| crystal | space group | system | observed | functional | remark | computed band gap [eV] |
|---|---|---|---|---|---|---|
| SnMoS$_{4}$ | C2/m | - | - | HSEsol | - | 0.00 |
| hexagonal Co$_{2}$Ge | P6$_{3}$/mmc | under 20 GPa pressure | Co2Ge (hexagonal, P63/mmc) at ambient pressure: band gap = 0 eV (metallic, no gap) | SCAN | - | 0.00 |
| Au$_{2}$PdPt | P2/m | - | - | rSCAN | - | 0.00 |
| Zn$_{3}$CdO$_{4}$ | P1 | P1-ordered, unlike-pair fraction 42% | Zn3CdO4 (alloy, P63mc): band gap = 2.46 eV (film, near-band-edge luminescence) | HSE06@PBE | - | 1.94 |
| SnAuAg$_{2}$ | Pm | - | - | revPBE+D3(BJ) | - | 0.00 |
| WRe7 | Pmmm | - | - | r2SCAN | - | 0.00 |
| Ti$_{5}$C$_{2}$N$_{3}$ | R$\bar{3}$m | - | - | vdW-DF-C09 | - | 0.00 |
| MnBaSb$_{2}$ | I4/mmm | under 8 GPa pressure | - | WC | - | 0.00 |
| FeMnLa$_{2}$O$_{6}$ | P4/mmm | under 5 GPa pressure | - | HSE06 | - | 0.00 |
| SnGe$_{3}$Te$_{4}$ | C2/m | uniaxial strain ∥ [100]: -2.4% | - | PBEsol | - | 0.00 |
| CuPt-ordered InGaAs2 | R3m | - | Ga0.5In0.5As (alloy): band gap = 0.8 eV (polycrystal, 100 K, direct, n = 5e16 to 2.5e18 cm-3, photoconductivity) | r2SCAN | doubtful: the gap is so narrow that the bands may be crossed or inverted | 0.10 |
| NaCl-type LaAs | - | -1% isotropic strain within the (110) plane | - | PBE | - | 0.00 |
| TiHfPbCaO$_{6}$ | P$\bar{4}$2c | - | - | SCAN | - | 2.90 |
| SnS2 | - | sheet | - | r2SCAN | - | 1.90 |
| Ti$_{2}$SrCaO$_{6}$ | P4/mmm | under 6 GPa pressure | - | PBEsol | - | 1.83 |
| BiSbSTe$_{2}$ | - | isolated sheet | - | PBEsol+D3(BJ) | - | 0.84 |
| α-Ga$_{2}$O$_{3}$ | R$\bar{3}$c | - | band gap = 5.1 eV (α, corundum) | GLLB-SC | - | 4.39 |
| InSc$_{2}$N$_{3}$ | P$\bar{3}$m1 | - | - | HSEsol | - | 2.09 |
| NiCoFe$_{2}$ | P4/mmm | +0.5% isotropic strain within the (100) plane | - | TPSS | - | 0.00 |
| MgBaSe$_{2}$O$_{7}$ | Ama2 | - | - | HSE06@PBE | - | 2.20 |
| Ni2GeSi | Pmc21 | +2% uniaxial strain along [001] | - | PBE | - | 0.00 |
| TiZrCa$_{2}$O$_{6}$ | I4/m | constrained to the Sr$_{2}$ZrTiO$_{6}$ lattice | - | PBEsol | - | 2.82 |
| NbO$_{2}$ | I4$_{1}$/a | uniaxial strain ∥ [001]: -1.6% | NbO2 (distorted rutile (low-temperature tetragonal), I41/a): band gap = 0.57 eV (film, 20 nm, FTIR reflectance and transmittance) | HSE06@PBE | - | 1.04 |
| GeSi$_{3}$ | P$\bar{6}$m2 | +1.5% isotropic strain within the (11$\bar{2}$0) plane | - | GW (G0W0@PBE) | - | 0.70 |
| PtTiSTe$_{3}$ | - | isolated sheet, biaxial in-plane strain ε = -0.75% | - | PBE | - | 0.00 |
| MoReS4 | - | sheet, +1.6% biaxial strain in its plane | - | LDA+SOC | - | 0.00 |
| Mn$_{2}$ZnSe$_{4}$ | Fd$\bar{3}$m | uniaxial strain ∥ [001]: +1% | - | PBE | - | 0.00 |
| zinc-blende GeC | F-43m | - | - | HSE03 | - | 2.20 |
| scheelite-type HfGeO$_{4}$ | - | [110] axis strained by +2.25%, remaining dimensions unchanged | - | HSE06@PBE | - | 5.67 |
| ZrHfBa$_{2}$P$_{4}$ | P4mm | -1% isotropic strain within the (001) plane | - | PBEsol | - | 0.00 |
| InAl$_{2}$N$_{3}$ | I4/mmm | constrained to the Sc$_{2}$InN$_{3}$ lattice | - | PBEsol | - | 0.87 |
| Al$_{4}$NPSb$_{2}$ | R3m | - | - | r2SCAN | - | 0.00 |